Simulation summary

We ran PBEsol on FeCo2Ni (space group P-6m2, hexagonal) and found that its volume is 10.5 Å³/atom.
We ran WC on cubic perovskite LaAlO3 and found that its volume is 10.8 Å³/atom. Experimentally, LaAlO3 (Pm-3m) has a volume of 11.11 Å³/atom (diffraction).
When GeSnO4 (space group P2_1/c, monoclinic) ((001)-plane biaxial strain: +1.6%) is calculated with r²SCAN, the volume is 10.8 Å³/atom.
We ran PBE on MnO2 (space group P42nm) (-1% biaxial strain in the (001) plane) and found that its volume is 9.3 Å³/atom. As measured, unstrained MnO2 (P42/mnm) has a volume of 9.26 Å³/atom (diffraction).
We ran PBEsol on Ag2Cu3Se4 (space group P-43m, cubic) and found that its volume is 21.0 Å³/atom.
We ran rSCAN on GaAlP2 (space group P-4m2, tetragonal) and found that its volume is 20.3 Å³/atom.
We ran PBEsol on BaCrSb2 (space group I4/mmm, tetragonal) and found that its volume is 28.8 Å³/atom.
We ran LDA on NaMgHBr2 (space group Pmmm, orthorhombic) (P = 5 GPa) and found that its volume is 18.0 Å³/atom.
When VRhCd2 (space group Fm-3m) is calculated with PBEsol (remark: doubtful), the volume is 16.0 Å³/atom.
When SnSi3Ge4 (space group P1) (Cm order with 42% unlike pairs) is calculated with GFN1-xTB (tight binding), the volume is 24.1 Å³/atom.
We ran PBE on RhCuAl2 (space group P4/mmm) (-1% biaxial strain in the (001) plane) and found that its volume is 13.4 Å³/atom.
We ran PBE on PtNiAgCu5 (space group Pmm2, orthorhombic) (uniaxially strained by +0.75% along [001]) and found that its volume is 13.0 Å³/atom.